Calculated properties

Crystal  Space group  System  Theory  Remark  Result  measured
As1 Ca2 O6 Sc1  C2/m, no. 12  -  DFT (r2SCAN)  -  volume per atom 11.2 Å3/atom  -
Cd2 S4 Si1  I-42m, no. 121  -  DFT (r2SCAN)  -  m*_DOS,e 0.26 m0; lightest principal electron mass 0.25 m0; heaviest principal electron mass 0.32 m0; CB to CB+1 separation ΔE at the CBM k-point 1.64 eV; hole density-of-states effective mass 1.45 m0; hole effective mass in the lightest direction 0.74 m0  -
Cs1 O4 S1 Tl1  P-3m1, no. 164  -  r²SCAN+rVV10  without LO-TO splitting  highest phonon wavenumber at q = 0 (without LO–TO splitting) 1183 cm⁻¹  -
CuI  P4/nmm  -  r²SCAN+rVV10  -  volume per atom 26.1 Å3/atom  CuI (F-43m): volume 27.74 Å³/atom (diffraction)
Au2 Ca1 Na1 P2  P-3m1, no. 164  -  DFT-PBEsol  -  product λ⟨ω²⟩ of EPC constant and mean square phonon frequency 129 meV²; Allen–Dynes logarithmic average frequency 11.6 meV  -
H2 Na7 O12 P3  Pmn21, no. 31  -  r²SCAN, of the electrons alone, at long wavelengths  -  refr. index 1.461; birefringence 0.036  -
B1 Ga1 O4 Sn1  P1, no. 1  -  r²SCAN+rVV10  -  volume per atom 13.9 Å3/atom  -
Cl2 Zn1  R3, no. 146  -  r²SCAN+rVV10  -  computed band gap E_g 4.80 eV  -
B4 Mn2 Nb1  Immm, no. 71  -  DFT-PBEsol  -  electron-phonon resistivity at 300 K along the direction of highest conductivity 10.74 μΩ·cm; mean current spin polarization ⟨P⟩ (e-ph scattering only) 44 %; absolute value of the average spin polarisation of the phonon-limited current 44 %; maximum current spin polarization in any direction (electron–phonon scattering only) 62 %  -
Ho1 Sb1 Zr1  I4/mmm, no. 139  -  DFT (r2SCAN)  -  formation enthalpy -0.92 eV/atom  -
In1 Li2 Sn4  P4/mbm, no. 127  -  DFT (r2SCAN)  -  theoretical density 6.15 g/cm³; ΔE vs. competing phases 61 meV/atom; energy of cohesion 2.82 eV/atom; DOS at E_F 0.37 per eV per atom  -
Ca2 Na1 Pd2  Immm, no. 71  -  DFT (r2SCAN)  -  bulk resistivity at room temperature 7.3 μΩ·cm  -
demicheleite-(Br) (BiSBr)  Pnma  -  rev-vdW-DF2  -  volume per atom 27.4 Å3/atom  volume 26.00 Å³/atom (diffraction)
Nb1 O2 Ti1  R-3m, no. 166  -  DFT (r2SCAN)  the magnetic order is undecided  magnetization M 0.03 Bohr magnetons per atom  -
Er2 Mg3 Th3  Im-3m, no. 229  -  DFT (r2SCAN)  -  volume per atom 29.5 Å3/atom  -
KSr2Rh  P-3m1  -  DFT (r2SCAN)  -  lowest principal plasma energy 2.84 eV; α_sol (flat surface) 49 %; quasi-static Q_LSPR (−ε_1/ε_2) at 633 nm 0.40; reflectance at 633 nm 47 %; daylight transmittance at a film thickness of 10 nm 55 %; absolute reflectance anisotropy between polarizations at 633 nm 1 points  -
Cl4 Eu1 Zn1  I41/a, no. 88  -  r²SCAN+rVV10  the magnetic order is undecided  magnetization M 1.17 Bohr magnetons per atom  -
Ge2 H3 Na1 O1  R-3m, no. 166  -  r²SCAN+rVV10  -  m*_DOS,e 0.25 m0; lightest principal electron mass 0.07 m0; heaviest principal electron mass 17.59 m0; CB to CB+1 separation ΔE at the CBM k-point 0.16 eV; hole density-of-states effective mass 1.49 m0; hole effective mass in the lightest direction 0.29 m0  -
Ag1 Cr1 O4 Rb1  Cmcm, no. 63  -  hybrid DFT (HSE06)  -  computed direct band gap 2.80 eV  -
MoP2Se2  P63/mmc  -  r²SCAN+D4  -  formation enthalpy -0.44 eV/atom  -
ZrTi2S6  P21/m  -  r²SCAN+rVV10  -  formation enthalpy -1.59 eV/atom  -
Be1 In2 Mg1 Te5  P1, no. 1  -  DFT (r2SCAN)  -  magnetization M 0.00 Bohr magnetons per atom  -
ordered Ba0.5Sr0.5TiO3  Fm-3m, no. 225  -  an independent-particle absorption spectrum (r²SCAN, shifted to HSE06's gap)  -  double refraction for 589 nm light 0.000; real refractive index (589 nm) 2.37; computed absorption onset relative to the band gap 0.23 eV  Ba0.5Sr0.5TiO3 (alloy, Pm-3m): refractive index 2.37 (film, at 600 nm, 298 K)
NaCl-type YP  -  -  DFT (r2SCAN)  -  phonon-limited resistivity at 300 K along the most conductive direction (r2SCAN) 34.50 μΩ·cm; ratio of the largest to the smallest principal resistivity calculated with r2SCAN 1; r2SCAN electron-phonon resistivity at 77 K in the Ziman approximation 2.62 μΩ·cm; temperature coefficient of the phonon-limited resistivity at 300 K in r2SCAN 0.41 % per K; electron transport lifetime τ_tr at 300 K (Drude model, r2SCAN) 49.6 fs; intraband plasma energy at the r2SCAN level 1.69 eV  -
Cr1 O6 Y2  C2/c, no. 15  temperature: 300  Boltzmann equation in r²SCAN  -  κ_l,avg (300 K, phonon BTE, r2SCAN) 1.75 W m⁻¹ K⁻¹  -
Cl1 O4 V1  Cmc21, no. 36  -  r²SCAN+rVV10  -  magnetization M 0.00 Bohr magnetons per atom  -
Cu2 I1 Lu1 Se2  R3m, no. 160  -  hybrid DFT (HSE06)  -  volume per atom 24.4 Å3/atom  -
Cl2 O5 Y4  R-3m, no. 166  -  r²SCAN+D4  -  formation enthalpy -3.66 eV/atom  -
Al1 Cs2 H5  P4/mmm, no. 123  -  mBJ  -  computed difference between the lowest direct gap and the fundamental band gap in mBJ 0.32 eV  -
InSn2Cl5  P21/c  -  r²SCAN+rVV10  -  pressure coefficient of the mean refractive index 108.27 10⁻³ per GPa; stress-optical constant C_max 42.44 per TPa; largest longitudinal-mode acousto-optic figure of merit 317.33 10⁻¹⁵ s³/kg; largest Brillouin scattering figure of merit n⁷p²/ρv 3153 10⁻⁹ m² s/kg  -
Cs1 Pd2 Se3  R-3m, no. 166  -  r²SCAN+rVV10  -  formation enthalpy -0.72 eV/atom  -
Na1 Ni1 Se1  P4/nmm, no. 129  spin-restricted  DFT (r2SCAN)  -  computed band gap E_g 0.00 eV  -